Computed values

Cd$_{7}$BeSeTe$_{7}$ [No. 160]
functional: DFT-HSE06
theoretical E$_{g}$: 1.22 eV

Li$_{3}$Sc$_{3}$Pd$_{2}$PtSi$_{3}$ [No. 44]
functional: DFT (LDA)
theoretical E$_{g}$: 0.80 eV

La$_{2}$OsRhSi$_{4}$ [No. 38]
functional: MS0
theoretical E$_{g}$: 0.00 eV

Ba$_{4}$GeTeIBr [No. 10]
functional: GW (G0W0 from HSE06)
remark: doubtful: the k-mesh, or the interpolation on it, may be too coarse
theoretical E$_{g}$: 0.25 eV

Sr$_{2}$PbB$_{3}$P$_{3}$O$_{15}$ [No. 5]
functional: HSEsol
theoretical E$_{g}$: 6.58 eV

CdGe2Br6 [C2/m], on the lattice of PbGe2Br6
functional: Hartree-Fock
theoretical E$_{g}$: 9.07 eV

HgSnBi$_{2}$ [No. 225]
functional: WC
theoretical E$_{g}$: 0.00 eV

TaPt$_{2}$S$_{4}$Te$_{2}$ [No. 12], (001)-plane biaxial strain: +4.5%
functional: DFT-HSE06
theoretical E$_{g}$: 0.00 eV

LiBaBiICl5 [P1]
functional: TASK
theoretical E$_{g}$: 4.61 eV

Gd$_{3}$Pt$_{2}$AuIn$_{3}$ [No. 189]
functional: DFT-HSE06
theoretical E$_{g}$: 0.00 eV

In$_{5}$Ga$_{3}$Te$_{4}$Se$_{4}$ [No. 156], at 4 GPa
functional: HSE06+D3
theoretical E$_{g}$: 0.77 eV

Fe$_{3}$Co$_{3}$PdNi$_{5}$ [No. 25], at 4 GPa
functional: DFT-PBEsol
theoretical E$_{g}$: 0.00 eV

HfZrTiO$_{6}$ [No. 156]
functional: HSEsol
theoretical E$_{g}$: 3.40 eV

In$_{2}$Ga$_{3}$P$_{5}$ [No. 8], +2.4% axial strain along [010] at fixed cross-section
functional: GLLB-SC
theoretical E$_{g}$: 1.86 eV
experiment: Ga0.6In0.4P (alloy, F-43m): optical gap = 1.85 eV (approximate, 3.5-4 nm film made by ion implantation on GaP(111), optical absorption)

CoAl$_{2}$ [No. 225]
functional: HSE12s
theoretical E$_{g}$: 0.00 eV

ullmannite-type IrBiSe
functional: GLLB-SC
theoretical E$_{g}$: 0.77 eV

La$_{2}$Ru$_{3}$CoZn$_{4}$ [No. 115]
functional: DFT-r2SCAN
theoretical E$_{g}$: 0.00 eV

ScNbO$_{4}$ (scandium orthoniobate) [No. 141]
functional: DFT (LDA)
theoretical E$_{g}$: 3.42 eV
experiment: ScNbO4 (P2/c): optical gap = 4.8 eV (from a fit with excitons, not a Tauc plot, at room temperature, by diffuse reflectance, on a powder)

BaSrNb$_{4}$O$_{12}$ (SBN50) [No. 10], +2.4% biaxial strain parallel to (100), zero out-of-plane strain
functional: DFT-HSE06
theoretical E$_{g}$: 3.87 eV
experiment: unstrained Sr0.5Ba0.5Nb2O6 (tetragonal tungsten bronze, P4bm): band gap = 3.26 eV (ceramic, spectroscopic ellipsometry)

CsMnO$_{2}$ [No. 227]
functional: DFT-HSE06
theoretical E$_{g}$: 0.00 eV

Sn$_{2}$MnTe$_{4}$ [No. 12], 120° spin spiral
functional: DFT-HSE06
theoretical E$_{g}$: 0.00 eV

TiWCu$_{2}$Rh$_{2}$ [No. 44]
functional: DFT-HSE06
theoretical E$_{g}$: 0.00 eV

GeSb2S4 [R3m]
functional: PBEsol0
remark: doubtful
theoretical E$_{g}$: 0.58 eV

HfZr$_{6}$In [No. 38], +1.6% [001] uniaxial strain
functional: DFT-PBEsol
theoretical E$_{g}$: 0.00 eV